{"formula": "TiNb2N3", "sg": "I4/mmm", "case": "on the lattice of HfNb2N3", "xc": "GGA-PBEsol", "D(E) averaged from about 0.2 eV below to about 0.2 eV above EF [states/eV per atom]": 0.516}
{"formula": "SnSi4C5", "sg": "No. 156", "case": "-3.6% (0001) biaxial strain", "xc": "GGA-PBE", "volume [A^3/atom]": 10.9}
{"formula": "magnesium nickel oxide (MgNiO2)", "sg": "No. 156", "xc": "HSE06", "largest atomic spin magnetic moment [μB]": 1.725}
{"formula": "NaAgBrI", "sg": "R3m", "xc": "MACE-MPA-0 (machine-learned potential)", "elastic modulus C11 [GPa]": 19.89, "elastic modulus C12 [GPa]": 25.88, "elastic modulus C13 [GPa]": 14.13, "elastic modulus C33 [GPa]": 31.19, "elastic modulus C44 [GPa]": -1.30}
{"formula": "zirconium hafnium chloride (ZrHfCl6)", "sg": "No. 162", "xc": "rev-vdW-DF2", "remark": "doubtful", "D(E) averaged from about 0.2 eV below to about 0.2 eV above EF [states/eV per atom]": 0.280}
{"formula": "potassium lanthanum titanium oxide (KLaTi2O6)", "sg": "No. 123", "case": "uniaxial strain ∥ [100]: -3%", "xc": "PET-OMat-S (machine-learned potential)", "energy difference ΔE with respect to the unstrained lattice [meV per atom]": 9.330, "uniaxial stress (tension positive) [GPa]": -8.389}
{"formula": "PtSe2 (platinum diselenide)", "case": "2D slab, ε_biax = +1.2% in plane", "xc": "GFN1-xTB (tight binding)", "energy difference ΔE with respect to the unstrained lattice [meV per atom]": 2.501, "mean in-plane 2D stress (positive = tensile) [N/m]": 0.828}
{"formula": "tungsten molybdenum rhenium sulfide (W2MoReS8)", "sg": "No. 187", "xc": "PBE+D3(BJ)", "ΔHf [eV per atom]": -0.83}
{"formula": "InScSi2O7", "sg": "No. 5", "xc": "GGA-PBEsol", "directional harmonic mean hole mass ⟨1/mh*⟩⁻¹ [m0]": 2.232}
{"formula": "scandium indium nitride (Sc5InN6)", "sg": "No. 12", "xc": "GGA-PBEsol", "lattice parameter a [angstrom]": 16.48, "cell length b [angstrom]": 3.187, "lattice parameter c [angstrom]": 5.507, "theoretical density [g/cc]": 5.155, "avg. NN distance rNN [angstrom]": 2.217, "β (conventional cell) [degrees]": 109.3}
{"formula": "Mo2SSe3", "case": "2D slab", "xc": "r²SCAN", "average electron effective mass [m0]": 0.49}
{"formula": "rocksalt gallium phosphide", "xc": "GGA-PBE", "volume [A^3/atom]": 17.2, "experiment": "GaP (F-43m): volume = 20.24 Å³/atom (diffraction)"}
{"formula": "BiMnO3 (bismuth manganite)", "sg": "No. 221", "xc": "LDA", "net spin moment [μB/atom]": 0.75, "experiment": "BiMnO3 (monoclinic distorted perovskite, C2/c): saturation moment per atom = 0.784 μB (magnetization)"}
{"formula": "1T-hafnium diselenide", "sg": "No. 164", "xc": "PET-OMat-S+D3(BJ) (machine-learned potential)", "remark": "without LO-TO splitting", "maximum zone-center phonon frequency (no LO-TO splitting) [cm^-1]": 221}
{"formula": "gallium aluminum oxide (GaAlO3)", "sg": "No. 31", "xc": "GGA-PBEsol", "longest Al–X distance (X = first-shell neighbor) [angstrom]": 1.805}
{"formula": "Mg2SnS3", "sg": "P-3m1", "xc": "HSE06", "calculated lowest direct bandgap [eV]": 2.049}